DFT results

Q: What does MACE-MPA-0 (machine-learned potential) give for CsMoSO6 (P312)?
A: The cell volume per atom is 16.4 Å^3/atom.

Task: estimate the SCAN result for F3InNb (Pm-3m).
Answer: cell volume per atom 16.0 Å^3/atom

Task: estimate the GGA-PBEsol result for Al4AsGa2P5 (P3m1) ((0001) in-plane biaxial strain of -1.5%).
Answer: cell volume per atom 20.3 Å^3/atom

Task: estimate the GGA-PBEsol result for CoIr2Mo (Cmcm).
Answer: cell volume per atom 13.3 Å^3/atom

Q: What does r2SCAN meta-GGA give for IrNiSi (P4/nmm)?
A: The cell volume per atom is 12.3 Å^3/atom.

Q: What does r²SCAN+rVV10 give for SiSnTe3 (P-31m) ((0001) in-plane biaxial strain of +1.5%)?
A: The cell volume per atom is 32.1 Å^3/atom.

Task: estimate the GGA-PBEsol result for F6GaNi (R-3) (spins antiparallel between neighbouring (0001) planes).
Answer: cell volume per atom 11.1 Å^3/atom

Task: estimate the PET-OMAD-S (machine-learned potential) result for Ag2CdSSe3Sn (Cm).
Answer: cell volume per atom 26.3 Å^3/atom

Task: estimate the MACE-MPA-0 (machine-learned potential) result for H2LuO2S2Y (Pm).
Answer: cell volume per atom 15.3 Å^3/atom

Q: What does PET-MAD-S 1.6 (machine-learned potential) give for Cd2Zn3SeSTe3 (Cm) (Cm order with 56% unlike pairs)?
A: The cell volume per atom is 27.9 Å^3/atom.

Task: estimate the r2SCAN meta-GGA result for Br2Cs2F4Hf (C2/m).
Answer: cell volume per atom 28.3 Å^3/atom

Q: What does HSE06 hybrid DFT give for Al4GeSnTe2 (I-4) (ε_[110] = -2.4%, uniaxial)?
A: The cell volume per atom is 28.1 Å^3/atom.

As measured, C20H28S4 (P-1) has a volume of 9.83 Å³/atom (293 K, diffraction).
Q: What does HSE06+D3 give for C20H28S4 (P-1)?
A: The cell volume per atom is 9.4 Å^3/atom.

Task: estimate the GGA-PBEsol result for Au3F3O3Te (R3).
Answer: cell volume per atom 16.6 Å^3/atom

Task: estimate the r2SCAN meta-GGA result for Cr10ReW (P-1).
Answer: cell volume per atom 12.1 Å^3/atom

Q: What does HISS give for Be8Ta3Zr (Fmmm)?
A: The cell volume per atom is 11.7 Å^3/atom.

Task: estimate the r²SCAN+rVV10 result for C3GeSi (R3m).
Answer: cell volume per atom 10.5 Å^3/atom

Q: What does SevenNet-0 (machine-learned potential) give for Al4As3Ga4P5 (Pmm2) (under 8 GPa pressure)?
A: The cell volume per atom is 19.9 Å^3/atom.

In experiments on MnP (Pnma), the volume is 12.34 Å³/atom (diffraction).
Q: What does r2SCAN meta-GGA give for MnP (Pnma) (remark: doubtful)?
A: The cell volume per atom is 12.0 Å^3/atom.

Task: estimate the EAM (force field) result for FePd3 (P63/mmc).
Answer: cell volume per atom 14.1 Å^3/atom

Task: estimate the r2SCAN meta-GGA result for Ba2OsCoO6 (Fm-3m) (remark: not the ground state; doubtful: the cell isn't fully relaxed).
Answer: cell volume per atom 13.0 Å^3/atom

Task: estimate the r2SCAN meta-GGA result for GeHfTa (I4/mmm).
Answer: cell volume per atom 18.2 Å^3/atom

Task: estimate the rev-vdW-DF2 result for TiMnTe4 (C2/m) (at 6 GPa).
Answer: cell volume per atom 22.9 Å^3/atom

Task: estimate the r2SCAN meta-GGA result for B3Ga4N7 (R3m).
Answer: cell volume per atom 9.0 Å^3/atom

Q: What does r2SCAN meta-GGA give for As4BIn3 (Imm2)?
A: The cell volume per atom is 25.6 Å^3/atom.

Task: estimate the GGA-PBEsol result for BiCsSe2 (R3m).
Answer: cell volume per atom 33.1 Å^3/atom

Task: estimate the r²SCAN+D3(BJ) result for Sb3ScSe4Te2 (Cm) (ε_[010] = -1%, uniaxial).
Answer: cell volume per atom 28.8 Å^3/atom

Task: estimate the PET-OMat-S (machine-learned potential) result for BiN3W (R3c).
Answer: cell volume per atom 13.4 Å^3/atom

Q: What does SevenNet-l3i5 (machine-learned potential) give for CdHg2S5Zn2 (R3m)?
A: The cell volume per atom is 24.1 Å^3/atom.

Q: What does EAM (force field) give for Pd7Zr2 (C2/m)?
A: The cell volume per atom is 16.9 Å^3/atom.

Task: estimate the GGA-PBEsol result for C4Ti2WZr (C2/m).
Answer: cell volume per atom 10.6 Å^3/atom

Experimentally, SnF4 (I4/mmm) at ambient pressure has a volume of 13.01 Å³/atom (diffraction).
Q: What does HSE06+D3 give for SnF4 (C2/c) (at 2 GPa)?
A: The cell volume per atom is 11.3 Å^3/atom.